First-principles data

Pb3ZrTi2O9 (P4/mmm)
functional: DFT-PBEsol
atomic volume: 13 A^3/atom

Na3ScF6 (P21/c), +1% biaxial strain in the (001) plane
functional: DFT-PBEsol
atomic volume: 13 A^3/atom
experiment: unstrained Na3ScF6 (P21/c): volume = 13.20 Å³/atom (diffraction)

silicon carbide (P6_3/mmc, hexagonal)
functional: DFT-PBE
atomic volume: 8 A^3/atom
experiment: SiC (R3m): volume = 10.36 Å³/atom (diffraction)

Ba2LaSbO6 (R-3, rhombohedral)
functional: MACE-MPA-0 (machine-learned potential)
atomic volume: 17 A^3/atom